Calculated properties

PbZnS2 (P-6m2)
functional: rev-vdW-DF2
remark: doubtful
c-axis lattice parameter: 17.31 Å

V2MnSi (Fm-3m), on the lattice of Mo2MnSi
functional: PBEsol
remark: doubtful
average nearest-neighbor distance ⟨d_NN⟩: 2.598 Å
average nearest-neighbor distance at the 8-coordinate V site: 2.598 Å

trigonal ordered Mg₀.₅Hg₀.₅Se (P3m1, No. 156), -1.5% [11̄00] uniaxial strain
functional: PBEsol
mean ε_trans: 0.552 %

jadeite (NaAlSi₂O₆) (C2/c, No. 15), ε_biax = +0.75% in the (001) plane
functional: PET-OMat-S+D3(BJ) (machine-learned potential)
mean atomic volume: 10.3 Å³/atom
lab value: unstrained NaAlSi2O6 (C2/c): volume 10.03 Å³/atom (diffraction)

trigonal CsKHfF₆ (P3m1, No. 156), ε_biax = -2.4% in the (0001) plane
functional: PBE
calculated direct band gap: 7.257 eV

orthorhombic BeMnSeS (Pmm2, No. 25)
functional: PBEsol
remark: not the ground state
ΔE_f: -0.55 eV per atom

rhombohedral YAlO₃ (R32, No. 155)
functional: PBEsol
compression modulus: 182 GPa
lab value: YAlO3 (GdFeO3-type perovskite, Pnma): bulk modulus 192 GPa (isothermal, from high-pressure compression)

orthorhombic LaTiSi₂ (Pmn2₁, No. 31)
functional: LDA
mean atomic volume: 18.7 Å³/atom